Within DFT-LDA, a sheet of Bi2Se2Te is found to have a lowest Γ-point phonon frequency excluding acoustic modes (imaginary reported as negative) of 43.29 1/cm.

Sc2AlN3 (#12) was studied in PET-OMAD-S (machine-learned potential), where its lowest Γ-point phonon frequency excluding acoustic modes (imaginary reported as negative) equals 173.1 1/cm.

α-Ga2O3 was studied in DFT (PBEsol), where its lowest Γ-point phonon frequency excluding acoustic modes (imaginary reported as negative) equals 150.6 1/cm, its ⟨ε_∞⟩ equals 4.373, its long-wavelength refractive index n_∞ averaged over polarisation directions equals 2.091 and its birefringence Δn (n_e − n_o) equals -0.030. As measured, Ga2O3 (R-3c) has an electronic permittivity of 3.69 (α, corundum). As measured, Ga2O3 (R-3c) has a refractive index of 2.01 (film, 269 nm, at 633 nm, spectroscopic ellipsometry).

RbCuTe (#129) (+0.5% biaxial strain in the (001) plane) was studied in DFT (PBE), where its lowest Γ-point phonon frequency excluding acoustic modes (imaginary reported as negative) equals -25.50 1/cm.

Al2GaAs3 (#119) (+3% biaxial strain in the (110) plane, other dimensions held) was studied in SevenNet-l3i5 (machine-learned potential), where its lowest Γ-point phonon frequency excluding acoustic modes (imaginary reported as negative) equals 87.06 1/cm.

CdCl2 (#164) was studied in PBE+D3(BJ), where its lowest Γ-point phonon frequency excluding acoustic modes (imaginary reported as negative) equals 130.4 1/cm, its ⟨ε_∞⟩ equals 3.501, its long-wavelength refractive index n_∞ averaged over polarisation directions equals 1.871 and its birefringence Δn (n_e − n_o) equals -0.163. Measurements on CdCl2 (R-3m) find a refractive index of 1.85 (at 589 nm, middle principal value).

La2TiAl3O9 (#65) was studied in MACE-MPA-0 (machine-learned potential), where its lowest Γ-point phonon frequency excluding acoustic modes (imaginary reported as negative) equals -227.0 1/cm.

Within CHGNet 0.3.0 (machine-learned potential), hexagonal GaP (+2% biaxial strain in the (10-10) plane) is found to have a lowest Γ-point phonon frequency excluding acoustic modes (imaginary reported as negative) of 57.79 1/cm.

hcp Al (P63/mmc) (-0.5% biaxial strain in the (0001) plane) was studied in DFT (r2SCAN), where its lowest Γ-point phonon frequency excluding acoustic modes (imaginary reported as negative) equals 160.5 1/cm.

SrMgCuP2 (#156) was studied in MACE-MPA-0 (machine-learned potential), where its lowest Γ-point phonon frequency excluding acoustic modes (imaginary reported as negative) equals 89.43 1/cm.

Within PET-MAD-S 1.6 (machine-learned potential), BaCaCd2Si2 (#25) is found to have a lowest Γ-point phonon frequency excluding acoustic modes (imaginary reported as negative) of 60.71 1/cm.

Within MACE-MPA-0 (machine-learned potential), CuAl3 (#12) (+2.4% uniaxial strain along [100]) is found to have a lowest Γ-point phonon frequency excluding acoustic modes (imaginary reported as negative) of 57.86 1/cm.

Within SevenNet-0 (machine-learned potential), Sr2HfPbO6 (#123) is found to have a lowest Γ-point phonon frequency excluding acoustic modes (imaginary reported as negative) of -172.9 1/cm.

Cd3SSeTe (P3m1) was studied in DFT (r2SCAN), where its lowest Γ-point phonon frequency excluding acoustic modes (imaginary reported as negative) equals 25.27 1/cm.

Within SevenNet-0 (machine-learned potential), In2GaAlSb4 (#156) is found to have a lowest Γ-point phonon frequency excluding acoustic modes (imaginary reported as negative) of 29.08 1/cm.

Within PET-OMAD-S (machine-learned potential), GaAlAsSb (#156) (+1.8% shear strain between [1-100] and [0001]) is found to have a lowest Γ-point phonon frequency excluding acoustic modes (imaginary reported as negative) of 49.57 1/cm.

Within PET-OMat-S (machine-learned potential), ScCuZn (#63) is found to have a lowest Γ-point phonon frequency excluding acoustic modes (imaginary reported as negative) of 77.96 1/cm.

Within DFT-LDA, ScInN2 (P4/mmm) (+3.6% uniaxial strain along [110], other dimensions held) is found to have a lowest Γ-point phonon frequency excluding acoustic modes (imaginary reported as negative) of -58.33 1/cm.

Within DFT (PBE), Li2PdCd (Fm-3m) (on the lattice of Li2PdAg) is found to have a lowest Γ-point phonon frequency excluding acoustic modes (imaginary reported as negative) of 102.9 1/cm.

WGeSi2O8 (#143) was studied in MACE-MPA-0 (machine-learned potential), where its lowest Γ-point phonon frequency excluding acoustic modes (imaginary reported as negative) equals -57.54 1/cm.

Within EAM (force field), Pt2CuAl (#123) (+3.6% uniaxial strain along [001], other dimensions held) (remark: doubtful: it relaxed to a cell whose proportions differ from the given one's by over 8%) is found to have a lowest Γ-point phonon frequency excluding acoustic modes (imaginary reported as negative) of 85.67 1/cm.

LaCa (#123) was studied in DFT (PBEsol), where its lowest Γ-point phonon frequency excluding acoustic modes (imaginary reported as negative) equals 104.4 1/cm.

Sr3Hg3As2P (P-6) was studied in PET-OMat-S (machine-learned potential), where its lowest Γ-point phonon frequency excluding acoustic modes (imaginary reported as negative) equals -72.36 1/cm.

ZnCd3Te4 (P-43m) (-3.6% uniaxial strain along [110]) was studied in PBE+D3(BJ), where its lowest Γ-point phonon frequency excluding acoustic modes (imaginary reported as negative) equals 27.70 1/cm.